DFT (LDA) predicts that In3GaAsBi3 [R3m, No. 160] has a VRH shear modulus G of 18.30 GPa, an E_VRH of 48.29 GPa, an elastic constant C11 of 70.77 GPa, an elastic constant C12 of 34.69 GPa, an elastic constant C13 of 27.98 GPa and an elastic constant C33 of 78.52 GPa.
PET-OMat-S (machine-learned potential) gives KSbTe2 [R-3m] a formation enthalpy of -0.53 eV per atom.
HISS+SOC predicts that orthorhombic silver aluminium oxide has a calculated band gap of 3.21 eV. When it is measured, the band gap is 2.95 eV (powder).
optB86b-vdW gives TaNb3AsBi3 [Pmm2, No. 25] (uniaxial strain ε = -1.2% along [010]) a calculated band gap of 0.00 eV.
optB88-vdW predicts that Cd5S3Te2 [I-4m2, No. 119] (uniaxial strain ∥ [001]: -2.25%, transverse dimensions constant) has a total energy per atom referenced to zero strain of 2.665 meV atom⁻¹ and an axial stress under uniaxial loading (tensile positive) of -1.238 GPa.
hybrid DFT (HSE06) predicts that GaZrSc2O [P4/mmm, No. 123] (remark: doubtful: it includes the strain energy of another functional's geometry) has a formation enthalpy of -1.45 eV per atom.
MACE-MPA-0+D3(BJ) (machine-learned potential) predicts that Y2La2O4TeSe [Amm2, No. 38] (biaxial ε_∥ = -1%, (001) plane) has an average volume per atom of 19.2 Å³ per atom.
DFT-PBEsol predicts that AgCu [Fd-3m, No. 227] has a calculated band gap of 0.00 eV.
MN12-L gives CdAlAsSe [R3m] a calculated lowest direct bandgap of 1.631 eV.
DFT (r2SCAN) gives SnPb [R-3m, No. 166] a lowest q = 0 optical phonon frequency ν_opt (minus sign if imaginary) of 20.55 cm-1.
DFT (r2SCAN) gives InIrFeHf [F-43m, No. 216] (biaxial ε_∥ = +1.2%, (110) plane) an average volume per atom of 16.2 Å³ per atom.
PET-OMat-S (machine-learned potential) gives Ag2NiGeS4 [I-4] a formation enthalpy of -0.22 eV per atom.